Calculated properties

Q: What does PBEsol give for CuCoSb (F-43m) (remark: without LO-TO splitting)?
A: The top zone-centre optical mode is 232 1/cm.

In the lab, Xe (Fm-3m) at ambient pressure shows a band gap of 9.3 eV (exciton series limit in absorption and reflection).
Q: What does B3PW91 give for Xe (P63/mmc) (at 8 GPa)?
A: The computed direct band gap is 8.307 eV.

Q: What does PET-OMAD-S (machine-learned potential) give for Cu2ZnSiS2Se2 (Fmm2) (at 8 GPa)?
A: The volume per atom is 17.6 Å3/atom.

Q: What does GFN1-xTB (tight binding) give for Cu$_{2}$AgCl$_{4}$ (P-42m)?
A: The B$_{0}$ is 20 GPa.

As measured, V2MgO4 (I41/amd) at ambient pressure has an ordered moment of 0.7 μB (for V, neutron diffraction).
Q: What does PBEsol give for V$_{2}$MgO$_{4}$ (I4$_{1}$/amd) (at 5 GPa)?
A: The highest spin moment of any atom is 1.516 Bohr magnetons.

Task: estimate the LDA result for Bi$_{2}$Li$_{4}$Ba (R-3m).
Answer: computed direct band gap 0.624 eV

Q: What does r²SCAN give for ScLa$_{2}$Te (Cmme)?
A: The density is 5.504 g/cm³, the nearest-neighbor distance averaged over all atoms is 3.167 Å, the cell length a is 7.804 Å, the lattice constant b is 13.13 Å, the lattice parameter c is 10.60 Å and the Sc-site bond length averaged over the 6 nearest neighbours is 3.350 Å.

Task: estimate the MN15 result for Zn$_{2}$CdMg$_{2}$Te$_{5}$ (I-4m2).
Answer: computed VBM–CBM gap 3.07 eV

Task: estimate the AM05 result for Nb$_{2}$ZrC$_{2}$ (Immm).
Answer: volume per atom 13.9 Å3/atom

Measurements on unstrained HgSe (F-43m) find an electron mass of 0.03 m_e (density-of-states).
Q: What does r²SCAN give for HgSe (mercury(II) selenide) (P3$_{2}$21) (under uniaxial strain of +0.8% in the [1-100] direction) (remark: doubtful: two programs disagree under PBEsol)?
A: The electron band mass is 0.61 m0.

Task: estimate the HSE06 result for Ni$_{2}$Cu$_{2}$Co (I4mm).
Answer: net magnetization 0.63 μ_B/atom

Task: estimate the PBEsol result for Ga$_{2}$CuTe$_{4}$ (I-42m) (orthorhombic Fmm2 starting geometry) (remark: without LO-TO splitting).
Answer: top zone-centre optical mode 227 1/cm

Q: What does WC give for NiSi$_{2}$ (nickel disilicide) (Fm-3m) (remark: without LO-TO splitting)?
A: The top zone-centre optical mode is 334 1/cm.

Task: estimate the r²SCAN result for Mg4SeSTe2 (C2, no. 5).
Answer: computed VBM–CBM gap 3.02 eV

Q: What does rev-vdW-DF2 give for GeSiC (P-3m1) (ε$_{biax}$ = -2.4% in the (0001) plane)?
A: The DOS near E$_{F}$ (about ±0.2 eV) is 0.172 states/eV per atom, the strain energy is 18.97 meV/atom and the average in-plane stress (tensile positive) is -8.737 GPa.

Q: What does TPSS give for Pt6AgAu (P4/mmm) (-3% biaxial strain in the (001) plane)?
A: The DOS near E$_{F}$ (about ±0.2 eV) is 0.969 states/eV per atom.

Task: estimate the HSE06+D3 result for In3Al3Se2Te4 (Cm) (+0.5% biaxial strain in the (001) plane).
Answer: cell length a 18.97 Å, lattice constant b 4.074 Å, lattice parameter c 10.59 Å, density 4.633 g/cm³, nearest-neighbor distance averaged over all atoms 2.630 Å and minimum first-shell distance around Al 2.501 Å

Q: What does EAM (force field) give for Al$_{6}$NiPtTi$_{4}$ (Imm2)?
A: The isotropic shear modulus μ (Hill approximation) is 32.13 GPa, the aggregate Young's modulus Y (VRH) is 87.26 GPa, the ν$_{VRH}$ is 0.358, the polycrystalline longitudinal elastic wave velocity v$_{l}$ is 5.302 km/s, the S-wave velocity of the polycrystalline material is 2.493 km/s and the θ$_{D}$ from elastic constants is 329.8 K.

Q: What does PET-OMAD-S (machine-learned potential) give for SnIn$_{2}$Au$_{2}$ (P3m1) (remark: without LO-TO splitting)?
A: The top zone-centre optical mode is 138 1/cm.

Task: estimate the PBEsol result for L12 SnNi$_{3}$.
Answer: stiffness matrix element C44 109.8 GPa, ν$_{VRH}$ 0.298, polycrystalline longitudinal elastic wave velocity v$_{l}$ 5.590 km/s, S-wave velocity of the polycrystalline material 3.000 km/s and θ$_{D}$ from elastic constants 430.5 K

Task: estimate the PBEsol result for CuAgCr$_{2}$ (P4/mmm).
Answer: heat of formation 0.41 eV/atom

Q: What does TASK give for Li$_{2}$CaSiTe$_{4}$ (I-42m)?
A: The computed direct band gap is 1.398 eV.

Experiment gives Fe (Im-3m) an ordered moment of 2.2 μB (for Fe, polarized neutron diffraction).
Task: estimate the PBEsol+SOC result for bcc elemental iron (parallel spins).
Answer: DOS near E$_{F}$ (about ±0.4 eV) 0.935 states/eV per atom, highest spin moment of any atom 2.105 Bohr magnetons and maximum absolute m$_{orb}$ over all atomic sites 0.044 Bohr magnetons

Q: What does r2SCAN+rVV10 give for C20H14MnS10 (P-1)?
A: The heat of formation is 0.00 eV/atom.